A neutral Ir vacancy in Ir2RhGa6 [P-3m1] (36-atom cell, from the pure elements) was studied in PBEsol, where its formation enthalpy equals 1.24 eV.
Within SCAN, SnSiS2Se2 [P1] is found to have an effective mass of electrons of 0.30 m_e.
Experiment gives CoCl2 (R-3m) a volume of 21.09 Å³/atom (diffraction). CdCl2-type CoCl2 [R-3m] was studied in r²SCAN+rVV10, where its volume per atom equals 20.4 Å^3/atom.
Within PBEsol, the point defect Y_Ba in barium disilicide [No. 212] (1 out of 8) is found to have a cell length a of 6.604 Å, an average nearest-neighbor distance at the 8-coordinate dopant site of 3.187 Å and a ΔV/V (per-atom volumes) of -2.648 %.
Within HSE06, the neutral point defect C_N (site 3 of 7) in Nb₃Mo₅CN₇ [No. 6] (32 atoms per supercell, pure elements as reference) (remark: doubtful: it includes the strain energy of another functional's geometry) is found to have a formation enthalpy of 0.77 eV.
Within HISS, a (010) slab of rubidium tin trichloride [No. 38] (t_film = 15.2 Å) (remark: doubtful: the cells may differ in a second way, such as a distortion that only some of them made, so their differences needn't come from the stated change) is found to have a calculated VBM–CBM gap of 3.22 eV.
CuSnZnMnSe4 [C2] was studied in OFR2, where its net magnetization equals 0.52 Bohr magnetons per atom.
As substituting for Sb in A15 V3Sb [Pm-3n] (1 in 8) was studied in PBEsol, where its D(E) averaged from about 0.4 eV below to about 0.4 eV above EF equals 0.838 states/eV per atom.
V₂MoMn [No. 123] was studied in r2SCAN, where its cell length a equals 4.186 Å and its c equals 2.974 Å.
A (010) slab of Sc₂Pd₂Ge₃ [No. 63] (t_film = 8.8 Å) was studied in r2SCAN, where its D(E) averaged from about 0.2 eV below to about 0.2 eV above EF equals 0.531 states/eV per atom.
Within r2SCAN, MgCdTe₂ [No. 12] is found to have a minimum distance between any two atoms of 2.988 Å.
Within optB88-vdW, the neutral point defect V_F (next to 1 Al and 1 Mg) in Na₂MgAlF₇ weberite (44-site supercell) is found to have a net spin magnetisation per cell of 1 Bohr magnetons.